Calculated properties

DD-r2SCANH with spin-orbit coupling run on CaSn3O4 (P-62c) finished: calculated band gap = 2.48 eV
hybrid DFT (HSE06) run on monoclinic CuGaOS (P2_1/c) finished: calculated band gap = 1.34 eV
hybrid DFT (HSE06) run on monoclinic CaTeO3 (P2_1) finished: calculated band gap = 4.72 eV
DD-r2SCANH with spin-orbit coupling run on rhombohedral ordered Mg0.8Zn0.2Se (R3m) finished: calculated band gap = 3.68 eV
DFT (PBEsol) run on monoclinic ZrTi4N6 (C2/m) finished: calculated band gap = 0.00 eV
HSEsol run on tetragonal ZnBeTe2 (P-4m2) finished: calculated band gap = 2.39 eV
vdW-DF3-opt2 run on Sc2Cl3 (C2/m) finished: calculated band gap = 0.60 eV
hybrid DFT (HSE06) run on monoclinic Mg2CdTe3 (Cc) finished: calculated band gap = 2.71 eV
DFT (r2SCAN) run on orthorhombic Zr3Ga5 (Cmcm) finished: calculated band gap = 0.00 eV
DFT (r2SCAN) run on η-carbide-type W3Fe3N finished: calculated band gap = 0.00 eV
r2SCANh run on tetragonal CaBe7Cd8Ge16P32 (I-4), non-spin-polarized finished: calculated band gap = 1.78 eV
hybrid DFT (HSE06) run on tetragonal SrTiN2 (P4/nmm) finished: calculated band gap = 1.96 eV; vs expt.: band gap 1.63 eV (polycrystal, optical absorption edge)